DFT results

We ran DFT (r2SCAN) on I1 Na1 O6 Pb2 (P2₁/c, no. 14) and found that its energy of formation is -1.1 eV/atom.
When C₂₀H₂₀N₄ (P1̄, no. 2) is calculated with r2SCAN+rVV10, the energy of formation is 0.0 eV/atom.
We ran r2SCAN+rVV10 on Ag2 Fr1 Na1 Po2 (P3̄m1, no. 164) and found that its energy of formation is -0.5 eV/atom.
When C₁₂H₃₀N₂O₁₄ (P1̄, no. 2) is calculated with r2SCAN+rVV10, the energy of formation is -0.4 eV/atom.
We ran DFT (r2SCAN) on Pd12Au3Sn (P4/mmm) and found that its energy of formation is -0.2 eV/atom.
We ran DFT (r2SCAN) on Bi1 S1 Ti2 (R3m, no. 160) and found that its energy of formation is -0.8 eV/atom.
We ran DFT (r2SCAN) on B1 Bi1 O4 Ra1 (Pnma, no. 62) and found that its energy of formation is -2.4 eV/atom.
We ran DFT (r2SCAN) on Ba1 Bi1 Cl1 O6 Se2 (Cmc2₁, no. 36) and found that its energy of formation is -1.6 eV/atom.
When Cs1 H2 N1 (P1, no. 1) is calculated with DFT (r2SCAN), the energy of formation is -0.4 eV/atom. When Cs1 H2 N1 (P4/nmm) is measured, the formation enthalpy is -118.4 kJ/mol (powder, 298.15 K, National Bureau of Standards selected thermochemical value).
When Ca1 Ce1 Rb2 Se4 (P2/m, no. 10) is calculated with r2SCAN+rVV10, the energy of formation is -1.9 eV/atom.
We ran r2SCAN+U on B4 Ni1 O7 (P6₅22, no. 179) and found that its energy of formation is -2.4 eV/atom.
When Ti3Nb3B4 (Amm2) is calculated with DFT (r2SCAN), the energy of formation is -0.7 eV/atom.
When Pt1 Y2 Zn1 (P2₁/m, no. 11) is calculated with DFT (r2SCAN), the energy of formation is -0.9 eV/atom.
When Mo1 S2 Se1 Te1 W1 (P3m1, no. 156) is calculated with r2SCAN+rVV10, the energy of formation is -0.6 eV/atom.
We ran DFT (r2SCAN) on Ca6 Sr5 (Immm, no. 71) and found that its energy of formation is 0.1 eV/atom.
We ran DFT (r2SCAN) on Na1 O9 Os2 Tl3 (Cmcm, no. 63) and found that its energy of formation is -1.1 eV/atom.